We ran r2SCAN meta-GGA on CsNbMoO<sub>6</sub> (P3, no. 143) and found that its r2SCAN gap without the coupling is 3.47 eV.
When KBiCdCl<sub>6</sub> (P-31c, no. 163) is calculated with r2SCAN meta-GGA, the r2SCAN gap without the coupling is 4.48 eV.
When Cs<sub>2</sub>CeSnSe<sub>4</sub> (P2/m, no. 10) is calculated with r2SCAN meta-GGA, the r2SCAN gap without the coupling is 0.26 eV.
We ran r2SCAN meta-GGA on C<sub>4</sub>H<sub>5</sub>N<sub>3</sub>O<sub>4</sub>S (P2<sub>1</sub>/c, no. 14) and found that its r2SCAN gap without the coupling is 3.16 eV.
When alpha-La<sub>2</sub>WO<sub>6</sub> is calculated with r2SCAN meta-GGA, the r2SCAN gap without the coupling is 3.31 eV.
We ran r2SCAN meta-GGA on CuPdRhS<sub>4</sub> (Imma, no. 74) and found that its r2SCAN gap without the coupling is 0.08 eV.
We ran r2SCAN meta-GGA on K<sub>2</sub>Mg(SO<sub>4</sub>)<sub>2</sub>·2H<sub>2</sub>O (P-1, no. 2) and found that its r2SCAN gap without the coupling is 6.14 eV.
We ran r2SCAN meta-GGA on Sr5Al2Sb6 (Pnma) and found that its r2SCAN gap without the coupling is 1.09 eV.
When Cs<sub>5</sub>NbS<sub>4</sub>Br<sub>2</sub> (Amm2, no. 38) is calculated with r2SCAN meta-GGA, the r2SCAN gap without the coupling is 2.99 eV.
We ran r2SCAN meta-GGA on K<sub>2</sub>PaF<sub>7</sub> (C2/c, no. 15) and found that its r2SCAN gap without the coupling is 4.63 eV.
When sodalite-type Cd<sub>4</sub>Al<sub>6</sub>O<sub>12</sub>S is calculated with r2SCAN meta-GGA, the r2SCAN gap without the coupling is 3.37 eV.
We ran r2SCAN meta-GGA on Rb<sub>2</sub>PbSnSb<sub>2</sub> (P3m1, no. 156) and found that its r2SCAN gap without the coupling is 0.45 eV.
Experimentally, P2Te2O9 (Cc) has a band gap of 4.3 eV. We ran r2SCAN meta-GGA on P<sub>2</sub>Te<sub>2</sub>O<sub>9</sub> (Cc, no. 9) and found that its r2SCAN gap without the coupling is 4.22 eV.
We ran r2SCAN meta-GGA on RbCdRhBr<sub>6</sub> (P312, no. 149) and found that its r2SCAN gap without the coupling is 2.01 eV.
We ran r2SCAN meta-GGA on Sr<sub>3</sub>SnBr<sub>4</sub>F<sub>4</sub> (P4mm, no. 99) and found that its r2SCAN gap without the coupling is 3.23 eV.
When C<sub>8</sub>H<sub>6</sub>Br<sub>2</sub>Cu<sub>2</sub>N<sub>4</sub> (P2<sub>1</sub>/c, no. 14) is calculated with r2SCAN meta-GGA, the r2SCAN gap without the coupling is 0.82 eV.
When LiTl<sub>2</sub>AlF<sub>6</sub> (Fm-3m, no. 225) is calculated with r2SCAN meta-GGA, the r2SCAN gap without the coupling is 4.87 eV.
When Ba<sub>7</sub>Ti<sub>2</sub>Nb<sub>4</sub>O<sub>21</sub> (R-3m, no. 166) is calculated with r2SCAN meta-GGA, the r2SCAN gap without the coupling is 3.12 eV.
When C14H13N3OS (P-1) is calculated with r2SCAN meta-GGA, the r2SCAN gap without the coupling is 2.61 eV.
We ran r2SCAN meta-GGA on CsAsBrF<sub>3</sub> (P-1, no. 2) and found that its r2SCAN gap without the coupling is 4.58 eV.
We ran r2SCAN meta-GGA on C12H19N3O2 (P-1) and found that its r2SCAN gap without the coupling is 4.07 eV.
We ran r2SCAN meta-GGA on TlUO<sub>3</sub>F (P2<sub>1</sub>/m, no. 11) and found that its r2SCAN gap without the coupling is 2.09 eV.
Experimentally, Sr2Nb2O7 (Cmc21) has a band gap of 3.9 eV (layered perovskite). When Sr<sub>2</sub>Nb<sub>2</sub>O<sub>7</sub> (Cmc2<sub>1</sub>, no. 36) is calculated with r2SCAN meta-GGA, the r2SCAN gap without the coupling is 3.21 eV.
When CsK<sub>2</sub>AlAs<sub>2</sub> (Ibam, no. 72) is calculated with r2SCAN meta-GGA, the r2SCAN gap without the coupling is 0.88 eV.
When C<sub>3</sub>H<sub>5</sub>N<sub>5</sub> (P2<sub>1</sub>/c, no. 14) is calculated with r2SCAN meta-GGA, the r2SCAN gap without the coupling is 3.97 eV.
We ran r2SCAN meta-GGA on Rb<sub>6</sub>PbBr<sub>8</sub> (R-3, no. 148) and found that its r2SCAN gap without the coupling is 4.49 eV.
We ran r2SCAN meta-GGA on Ru<sub>3</sub>Al<sub>2</sub>Si<sub>3</sub> (P-1, no. 2) and found that its r2SCAN gap without the coupling is 0.19 eV.
When AuInTe<sub>2</sub> (Pccm, no. 49) is calculated with r2SCAN meta-GGA, the r2SCAN gap without the coupling is 0.65 eV.
When KPbB<sub>5</sub>O<sub>9</sub> (P2<sub>1</sub>/c, no. 14) is calculated with r2SCAN meta-GGA, the r2SCAN gap without the coupling is 5.07 eV.
When Ba<sub>2</sub>BiAt (R-3m, no. 166) is calculated with r2SCAN meta-GGA, the r2SCAN gap without the coupling is 1.20 eV.
When NaCaBiF6 (sodium calcium bismuth fluoride) (P3) is calculated with r2SCAN meta-GGA, the r2SCAN gap without the coupling is 5.59 eV.
When LiAgMgBr4 (Imma) is calculated with r2SCAN meta-GGA, the r2SCAN gap without the coupling is 3.43 eV.